DFT results

Ba2Mg6GaSi2 (space group Cm) by SevenNet-l3i5 (machine-learned potential) → volume 27.1 Å³ per atom
MgLa3Ru (space group No. 221) by PET-MAD-S 1.6 (machine-learned potential) → volume 33.7 Å³ per atom
NaLiRaSnS4 (space group No. 82) by PET-MAD-S 1.6 (machine-learned potential) → volume 26.4 Å³ per atom
Nb3Ru3Ga2 (space group No. 160) by HSE06 → volume 15.1 Å³ per atom
TaNb2BiO10 (space group No. 8), at a pressure of 8 GPa by PBEsol → volume 12.5 Å³ per atom
Zr6CN5 (space group No. 12), -1% uniaxial deformation along [010] by PBEsol → volume 11.9 Å³ per atom
UV2 (space group No. 227), +3% uniaxial deformation along [001] by PBEsol+SOC → volume 15.8 Å³ per atom
Sn2Cd2Se3Te (space group No. 12) by PET-MAD-S 1.6+D3(BJ) (machine-learned potential) → volume 25.8 Å³ per atom
Hf3PtS2Se6 (space group No. 10) by rev-vdW-DF2 → volume 23.4 Å³ per atom
trirutile WV2O6, -0.75% uniaxial deformation along [100] by PBEsol → volume 10.2 Å³ per atom; vs measured: unstrained WV2O6 (P42/mnm): volume 10.55 Å³/atom (diffraction)
Pb4H8N2S2 (space group C2/c) by r²SCAN+rVV10+SOC → volume 16.0 Å³ per atom
Sr2CuF6 (space group No. 64) by r²SCAN → volume 14.9 Å³ per atom; vs measured: volume 14.88 Å³/atom (diffraction)